Computed values

crystal; symmetry; system; theory; remark; result; experiment
triclinic Fe₃(PO₄)₂Cl₃; P1̄; -; r²SCAN+U; -; "average discharge voltage to a 1.5 V cutoff vs. Li metal 2.71 V; Li storage capacity down to 1.5 V 520 mAh/g; ΔV/V (Li half-cell, discharged to 1.5 V) -16 %; share of the capacity that could be charge-compensated by complete reduction of iron 100 %"; -
hexagonal Ti₂Mn₂AlC₃; P6₃/mmc; double counting: fixed, kelvin: 600; PBEsol+DMFT at 600 K with a fixed double counting; -; DMFT magnetic-ion character of the band-edge states (lesser of the two edge values, 0 if there is no gap or a broad band defines it) 0.0 %; -
Si2O3Br2; Ccc2; -; r²SCAN+rVV10; -; ΔEf -2.24 eV per atom; -
monoclinic AlI₂Br; C2/m; -; r²SCAN+D4; -; ΔEf -0.90 eV per atom; -
triclinic Gd₅Cr₃O₁₂; P1̄; -; r²SCAN+U; -; mean atomic volume 12.2 Å³ per atom; -
monoclinic Mg₂GaSi₂N₅; P2₁; -; r2SCAN; -; ΔEf -1.19 eV per atom; -
tetragonal SrCdSiS₄; I4̄; -; r2SCAN; -; ΔEf -1.29 eV per atom; -
monoclinic Sr₂LuBiO₆; P2₁/c; -; HSE06; -; calculated band gap 3.60 eV; -
orthorhombic BaVS₃; Cmc2₁; -; r2SCAN; -; mean atomic volume 23.3 Å³ per atom; volume 21.73 Å³/atom (diffraction)
triclinic PbMn₂O₄; P1̄; -; r²SCAN+U+rVV10; -; "crystallographic density Dx 6.99 g/cc; energy relative to competing phases 22 meV atom⁻¹"; -
Sc2IrC2; I4/mmm; -; r2SCAN; -; ΔEf -0.50 eV per atom; -
tetragonal YGa₂; I4₁/amd; -; r2SCAN; -; calculated band gap 0.00 eV; YGa2 (C32, P6/mmm): band gap 0 eV (a metal, no gap)
tetragonal Ba₂SnPoO₆; I4/m; -; r²SCANh; -; ΔEf -2.19 eV per atom; -
tetragonal Ti₅NiBi₂; I4/mcm; -; LDA; -; ΔEf -0.28 eV per atom; -
monoclinic PtSnF₈; C2; -; r²SCAN+rVV10; -; "crystallographic density Dx 6.42 g/cc; energy relative to competing phases 59 meV atom⁻¹; E_coh 3.68 eV per atom"; -
Na2ZnSnS4; I-4; -; r2SCAN; -; magnetic moment per atom 0.00 μB/atom; -
tetragonal NdMnZnGe₂; I4̄m2; -; r2SCAN; "4f moments left out; the magnetic order is undecided"; magnetic moment per atom 0.71 μB/atom; -
orthorhombic MgSnAsP; I2₁2₁2₁; -; HSE06; -; calculated smallest direct band-gap energy Eg,dir 1.66 eV; -
orthorhombic LiSbO₃; Pnna; -; PBE; -; mean atomic volume 11.3 Å³ per atom; volume 10.78 Å³/atom (diffraction)
tetragonal ThPt₂Ge₂; P4/nmm; spin polarization neglected; r2SCAN; -; ΔEf -0.99 eV per atom; -
triclinic PdV₂S₄; P1̄; -; r2SCAN; -; "crystallographic density Dx 4.61 g/cc; E_coh 4.57 eV per atom"; -
orthorhombic Cs₃ZrAs₂; Ibam; -; r²SCAN+rVV10; the magnetic order is undecided; "maximum on-site magnetic moment 0.46 μ_B; μ0M 0.00 T; unsigned degree of spin polarisation at EF 0.0 %; E(lowest non-FM order) − E(FM) -2 meV per magnetic atom"; -
NaLu2HF6; C2/m; -; r2SCAN; -; magnetic moment per atom 0.00 μB/atom; -
tetragonal KAgO; I4/mmm; -; HSE06; -; "calculated smallest direct band-gap energy Eg,dir 2.89 eV; crystallographic density Dx 3.99 g/cc; energy relative to competing phases -83 meV atom⁻¹"; KAgO (tetragonal, I-4): density 4.01 g/cm³ (directly measured density)
monoclinic GdSiTe₃; C2/m; -; r²SCAN+rVV10; -; "crystallographic density Dx 5.52 g/cc; E_coh 4.19 eV per atom"; -
cubic LiZrRuH₆; F4̄3m; -; r2SCAN; -; magnetic moment per atom 0.06 μB/atom; -
tetragonal USi₂; I4₁/amd; -; r2SCAN; -; "crystallographic density Dx 8.75 g/cc; energy relative to competing phases 9 meV atom⁻¹; E_coh 5.34 eV per atom; density of states at the Fermi energy 0.81 per eV per atom"; density 8.98 g/cm³ (body-centred tetragonal, theoretical density)
AgCrTiS4; I212121; -; r2SCAN; -; "crystallographic density Dx 4.14 g/cc; energy relative to competing phases 4 meV atom⁻¹; E_coh 4.33 eV per atom"; -
NaSr2AuO4; P4/mmm; -; HSE06; -; calculated band gap 3.14 eV; -
CsLaTe2Cl; P-3m1; -; HSE06; -; calculated band gap 1.57 eV; -
orthorhombic CrMnB₂; Amm2; -; r2SCAN; -; magnetic moment per atom 0.00 μB/atom; -
LiAs5O12; P-31m; -; HSE06; -; magnetic moment per atom 0.00 μB/atom; -